compound & space group & method & mean atomic volume [Å³/atom] & lab value \\
\hline
Au1 In1 Na2 & F$\bar{4}$3m, cubic & r2SCAN & 21.4 & - \\
CaCu2Zn3 & P6/mmm & r2SCAN & 16.1 & - \\
Na3 Nb1 O4 & C2/m, monoclinic & r2SCAN+rVV10 & 14.1 & - \\
Bi1 S4 Ta2 & R$\bar{3}$m, rhombohedral & PBEsol & 20.0 & - \\
Hg5 O3 & C2, monoclinic & rev-vdW-DF2 & 19.0 & - \\
Cd4 Sc1 Zr3 & Im$\bar{3}$m, cubic & r2SCAN & 21.6 & - \\
As2 Be1 O6 & P$\bar{3}$1m, trigonal & r2SCAN & 8.8 & - \\
BaMgSi & P4/nmm & r2SCAN+rVV10 & 28.0 & volume = 27.88 Å³/atom (diffraction) \\
Mo4 Ta1 Ti2 & R$\bar{3}$m, rhombohedral & r2SCAN & 16.0 & - \\
α-Ta$_{3}$Ge & - & r2SCAN+rVV10 & 17.1 & - \\
trirutile-type Li2MoF6 & P42/mnm & r2SCAN+U & 11.1 & volume = 11.21 Å³/atom (diffraction) \\
Li1 O5 S2 Ti2 Y2 & Immm, orthorhombic & r2SCAN & 14.0 & volume = 13.95 Å³/atom (diffraction) \\
F3 S1 Sb1 Sn1 & P1, triclinic & r2SCAN & 20.9 & - \\
Al2 Ba2 Ge1 Si1 & P$\bar{6}$m2, hexagonal & r2SCAN+rVV10 & 27.9 & - \\
B1 Dy1 O3 & P2$_{1}$2$_{1}$2$_{1}$, orthorhombic & r2SCAN & 11.7 & - \\
Ag2 As1 Bi1 Ca2 & P2$_{1}$/m, monoclinic & r2SCAN & 24.0 & - \\